Computed values

BLYP run on NiPdFe (space group Imm2), (010) facet, 7.0-Å-thick slab finished: work function = 4.0 eV
PBE+D3(BJ) run on TiPtTe4 (space group C2/m) finished: density = 8.172 g/cm³, mean distance to the nearest neighbour = 2.726 Å, lattice constant a = 13.52 Å, lattice constant b = 3.882 Å, lattice constant c = 6.707 Å, β of the conventional cell = 119.6 °
LDA run on A15-type V3Ge (remark: doubtful: the average over energy may be far from the value at the Fermi level itself, and can even change the other way) finished: density of states within about 0.4 eV of the Fermi level = 1.146 states/eV per atom
HSE06@PBE run on SrTe2 (space group Pa-3), (001) facet, 7.9-Å-thick slab finished: ionization energy = 5.6 eV
r2SCAN run on GaAlTe2, 2D form finished: energy of mixing from AlTe and GaTe as such sheets = -19.36 meV/atom
HSE06@PBE run on CdMgSe2 (space group P3m1), (11-20) facet, 6.4-Å-thick slab finished: computed smallest direct gap = 3.029 eV
r²SCAN+rVV10 run on NbO (space group Pm-3m) finished: volume = 12 Å³/atom; vs experiment: volume 12.44 Å³/atom (diffraction)
LDA run on Pd2ThSi2 (space group I4/mmm), (100) facet, 4.2-Å-thick slab finished: surface energy = 1.9 J/m2
PBE run on Sn2CuAuNi4 (space group R-3m), V_Au^0 center, 32-atom supercell, elemental reference states (remark: doubtful: it includes the strain energy of another functional's geometry) finished: formation energy = 0.6 eV
PBEsol run on rutile hafnium oxide, V_Hf^0 center, simulation box of 24 atoms finished: computed gap between filled and empty levels = 0.000 eV
SevenNet-l3i5 (machine-learned potential) run on 1T-titanium ditelluride (remark: doubtful: it includes the strain energy of another functional's geometry) finished: formation energy = -0.7 eV/atom; vs experiment: formation enthalpy -50.9 kcal/mol
PBE run on SiGe (space group R-3m), As_Ge center (next to 4 Ge), 1 out of 16 finished: substitution energy = 0.4 eV